First-principles data

fcc Ca [Fm-3m] by r2SCAN => volume per atom 43.1 Å^3/atom; vs experimental value: volume = 43.63 Å³/atom (299 K, diffraction)
alpha-MoB2 by LDA => volume per atom 8.5 Å^3/atom; vs experimental value: volume = 8.36 Å³/atom (diffraction)